r2SCAN gives BaPd2Zn2 [I4/mmm] a crystal density of 7.54 g/cm³, a ΔE vs. competing phases of 58 meV atom⁻¹, a cohesive energy Ec of 3.16 eV/atom and a D(EF) of 0.34 per eV per atom.
r2SCAN predicts that the (331) surface of PmAg2Cd [Fm-3m] has a vacuum work function of 3.59 eV.
HSE06 with spin-orbit coupling predicts that La2BiTe [I41/amd, #141] has a theoretical band gap of 0.00 eV.
r2SCAN gives a beta-Mn-type Mo3Al2C(310) slab a surface energy of 2.38 J m⁻².
G₀W₀@r2SCAN, with spin-orbit coupling where it matters, averaged at 300 K, over all directions predicts that As2S3 [P21/c] (start: r²SCAN, carriers: holes) has an average hole effective mass (G0W0) of 0.85 m₀.
PBEsol gives Rh7Ir3 [C2/m, #12] a crystal density of 15.77 g/cm³, a ΔE vs. competing phases of 9 meV atom⁻¹ and a D(EF) of 1.13 per eV per atom.
rev-vdW-DF2 gives ScSeBr [Pmmn, #59] a crystal density of 4.24 g/cm³ and a ΔE vs. competing phases of 4 meV atom⁻¹.
r2SCAN predicts that EuTiAs2 [R-3m, #166] has a bulk modulus of 80 GPa.
r2SCAN+rVV10 predicts that rhombohedral BiAlO3 [R3c, #161] has an E_f of -2.35 eV/atom.
r2SCAN predicts that CuGeAsSe [R3m, #160] has a magnetization M of 0.00 μB per atom.
r2SCAN predicts that Mg3V2O8 [Cmce, #64] has a bulk modulus of 121 GPa.
r2SCAN predicts that Dy3Al [P63/mmc, #194] has a bulk modulus of 54 GPa.
an optimally tuned hybrid with spin-orbit coupling gives hexagonal YInO3 [P63cm, #185] a theoretical band gap of 4.35 eV. In experiments on it, the band gap is 3.8 eV (powder, diffuse reflectance edge).
r2SCAN+rVV10 predicts that LiBeBO3 [P21/c] has an E_f of -2.71 eV/atom.
r2SCAN+rVV10 gives NpH3CPO5 [P-1] a crystal density of 4.21 g/cm³, a ΔE vs. competing phases of 210 meV atom⁻¹ and a cohesive energy Ec of 5.22 eV/atom.
r2SCAN gives Li2O [Pnma, #62] a V/N of 7.6 Å^3/atom. As measured, Li2O (Fm-3m) has a volume of 8.18 Å³/atom (diffraction).
r2SCAN predicts that an Al4Si(231) slab [I4/m, #87] has a surface energy of 0.88 J m⁻².
PBEsol gives Y2ScNi [Pnma, #62] a crystal density of 5.01 g/cm³, a ΔE vs. competing phases of 25 meV atom⁻¹ and a D(EF) of 1.02 per eV per atom.
HSE06 predicts that Mg3Cd2Se5 [I-4m2, #119] has a theoretical band gap of 2.52 eV.
r2SCAN gives Ta2NbOs [Fm-3m, #225] a V/N of 16.6 Å^3/atom.
r2SCAN gives interstitial carbon in BaCu8P4 [I4/m, #87] a binding energy of a single interstitial C atom of -3.14 eV, a V(host + one C atom) − V(host) of 5.0 Å3 and a change in total cell magnetisation on addition of one carbon atom of 0.00 Bohr magnetons.
HSE06 predicts that SrSb2O4 [C2/m] has a theoretical band gap of 3.94 eV.
r2SCAN gives MnFe3Al4 [P4/mmm, #123] (elements: metals) an energy cost of the most favourable interchange of two atoms of different species of 0.09 eV.
r2SCAN+rVV10 predicts that the (201) surface of BaSm2Te4 [Pnma] (remark: may be polar) has a surface energy of 0.67 J m⁻².